formula  symmetry  system  method  remark  result  experiment
Cs2LiAg3Cl4I2  P1  -  r²SCAN+D3(BJ)-ATM+SOC  doubtful: it includes the strain energy of another functional's geometry  ΔE_f -1.4 eV/atom  -
ScAgCd2  Fm-3m  at the lattice parameters of ScAgZn2  SevenNet-l3i5 (machine-learned potential)  without LO-TO splitting  highest-frequency Γ mode without LO–TO splitting 209 cm-1  -
V4WRu  Cmmm  biaxially strained by -1% in the (001) plane  r²SCAN+D3(BJ)  -  electronic density of states near the Fermi level (within about 0.2 eV) 0.466 states/eV per atom; E_strain 3.592 meV per atom; average in-plane normal stress (+ tensile, − compressive) -4.353 GPa  -
Zn2HfTiN4  P2/m  -  rSCAN  doubtful  direction-averaged hole mass m_h (harmonic mean) 0.583 m0  -
Ca4ClF3At4  I-42m  -  HSE06+D3  -  crystallographic density D_x 5.412 g/cm3; average nearest-neighbour interatomic distance 2.718 angstrom; lattice constant a 5.888 angstrom; unit-cell parameter c 19.34 angstrom; F–neighbour distance averaged over the 4 closest atoms 2.449 angstrom; Cl–neighbour distance averaged over the 4 closest atoms 2.643 angstrom  -
Ag2CdSiSe3Te  Cm  biaxially strained by +1.5% in the (100) plane  PET-OMAD-S (machine-learned potential)  without LO-TO splitting  highest-frequency Γ mode without LO–TO splitting 381 cm-1  -
Tl3NbSe4  I-43m  -  GGA-PBEsol  -  ε_s 21  -
Mo2RuNi  P4/mmm  -  revTPSS  -  ΔE_f 0.0 eV/atom  -
In3Ga2As2P3  R3m  -  r²SCAN+SOC  -  ΔE_f -0.4 eV/atom  -
VW  Amm2  on the lattice of TiW  HSE06  doubtful  electronic density of states near the Fermi level (within about 0.2 eV) 1.001 states/eV per atom  -
B1 tantalum carbide  -  uniaxial strain ε = +4.5% along [110]  OFR2  -  electronic density of states near the Fermi level (within about 0.2 eV) 0.324 states/eV per atom; average Fermi velocity 9.151 10⁵ m/s; direction-averaged Drude plasma frequency 8.073 eV; (ρλ)_avg over directions 7.077 10⁻¹⁶ Ω m²; uniaxial stress (tension positive) 19.59 GPa  unstrained TaC (Fm-3m): plasma energy = 7.9 eV (fit to optical phase data)
SnGeO4  I-4m2  -  GGA-PBEsol  -  V/N 12 A^3/atom  -
MgPb2I6  C2/m  uniaxial strain ε = -3% along [010]  HSE06+D3(BJ)  -  computed band-gap energy 3.0 eV  -
Ag2SnGeTe4  Fmm2  -  GGA-PBEsol  -  electronic density of states near the Fermi level (within about 0.2 eV) 0.126 states/eV per atom; shear modulus (VRH average) 11.88 GPa; isotropic Young's modulus in the Voigt–Reuss–Hill (VRH) scheme 31.98 GPa; Poisson's ratio from the Hill-averaged bulk and shear moduli 0.346; aggregate compressional wave velocity V_P 2.882 km/s; isotropic aggregate V_S 1.398 km/s  -
B19 WIr  -  biaxially strained by -1.5% in the (010) plane  LDA  -  electronic density of states near the Fermi level (within about 0.2 eV) 0.600 states/eV per atom; average Fermi velocity 5.926 10⁵ m/s  -
CuPt-ordered InGaP2  R3m  -  r²SCAN  -  ΔE_f -0.4 eV/atom  -
CrPdFeNi3  R3m  -  r²SCAN  not the ground state  net spin moment 1.5 μ_B/atom  -
CrPtS2  R-3m  -  GGA-PBEsol  without LO-TO splitting  highest-frequency Γ mode without LO–TO splitting 479 cm-1  -
Mo2P3  P-6m2  +2.25% biaxial strain in (0001), no Poisson relaxation  GGA-PBEsol  without LO-TO splitting  highest-frequency Γ mode without LO–TO splitting 528 cm-1  -
VWAl  Cmcm  -  optB88-vdW  -  V/N 15 A^3/atom  -
HfAuNiZn  F-43m  -  GGA-PBEsol  -  electronic density of states near the Fermi level (within about 0.2 eV) 0.602 states/eV per atom; average Fermi velocity 5.123 10⁵ m/s  -
BeZn3Se4  Pm  -  r²SCAN  -  ε_s 9  -
YSF  Pnma  -  HSE06  -  V/N 19 A^3/atom  YSF (P63/mmc): volume = 19.75 Å³/atom (diffraction)
Hf2VSSe5  P3m1  -  HSE06  doubtful  computed band-gap energy 0.4 eV  -
In2Al2As3Sb  R3m  -  GGA-PBEsol  -  shear modulus (VRH average) 27.04 GPa; isotropic Young's modulus in the Voigt–Reuss–Hill (VRH) scheme 70.09 GPa; elastic stiffness c11 96.19 GPa; elastic stiffness c12 39.74 GPa; elastic stiffness c13 32.83 GPa; elastic stiffness c33 112.0 GPa  -
Eu3MgSe2Te2  R3m  -  GGA-PBEsol  -  net spin moment 2.6 μ_B/atom  -
MnPt5Fe2  I4/mmm  -  GGA-PBEsol  not the ground state  electronic density of states near the Fermi level (within about 0.2 eV) 0.884 states/eV per atom; electron spin polarization in an energy window around E_F -16.74 %; shear modulus (VRH average) 98.01 GPa; isotropic Young's modulus in the Voigt–Reuss–Hill (VRH) scheme 257.5 GPa; elastic stiffness c11 386.5 GPa; elastic stiffness c12 121.9 GPa  -
Cu2In2STeSe2  C2  -  HSE06  doubtful: it includes the strain energy of another functional's geometry  mixing enthalpy with respect to C2 Cu2In2SSe3 and C2 Cu2In2STe3 5.248 meV per atom  -
Zn3S2Te  I-4m2  biaxially strained by +2.4% in the (001) plane  GLLB-SC  -  computed minimum direct band gap 2.105 eV  -
Cs2YbCl4  I4/mmm  +0.75% biaxial strain in the (001) plane  r²SCAN  -  E_strain 0.604 meV per atom; average in-plane normal stress (+ tensile, − compressive) 0.354 GPa  -
K2HgSiS4  I-42m  -  MS1  -  ΔE_f -0.8 eV/atom  -
InAlWO6  P-31c  biaxially strained by +3% in the (0001) plane  SCAN+rVV10  -  E_strain 22.15 meV per atom; average in-plane normal stress (+ tensile, − compressive) 11.02 GPa  -